Calculated properties

SSeTi (#186), 2D form, 2-layer stack
functional: PBE+D3(BJ)
remark: doubtful
E_vac − E_VBM: 6.18 eV

Br6PbZr (#149), 2D form, 1-layer-thick film
functional: DFT (LDA)
E_vac − E_VBM: 7.16 eV

Hf3SSe5 (#157), 2D form, 1-layer-thick film
functional: rev-vdW-DF2
E_vac − E_VBM: 5.85 eV

Bi2Te3 (R-3m), sheet, 1 layer
functional: revPBE+D3(BJ)
E_vac − E_VBM: 5.11 eV
expt.: Bi2Te3 (R-3m): ionisation energy = 5.3 eV (photoemission threshold)

GaN2Sc (11-20) (#156), t_film = 5.0 Å
functional: DFT-r2SCAN
E_vac − E_VBM: 4.55 eV

GePt2SiTi2 (11-20) (#160), t_film = 8.3 Å
functional: DFT-PBE
E_vac − E_VBM: 4.06 eV

B1 OZn (001), t_film = 10.7 Å
functional: HSEsol
E_vac − E_VBM: 6.22 eV
expt.: OZn (P63mc): ionisation energy = 8 eV (approximate)

hexagonal Cl3La (0001), t_film = 8.6 Å
functional: r2SCAN+D4
E_vac − E_VBM: 7.38 eV

AlClCuN (11-20) (#156), t_film = 4.9 Å
functional: DFT-PBE
E_vac − E_VBM: 5.03 eV

α-GeSe (#62), 2D form, 4-layer stack
functional: HSE06@PBE
E_vac − E_VBM: 4.79 eV
expt.: GeSe (orthorhombic (GeS-type, Pnma)): ionisation energy = 5.47 eV (photoemission)

O3SiZn (100) (#12), t_film = 5.9 Å
functional: DFT-PBEsol
E_vac − E_VBM: 6.88 eV

MoSSe (P-3m1), sheet, 4 layers
functional: rev-vdW-DF2
E_vac − E_VBM: 5.53 eV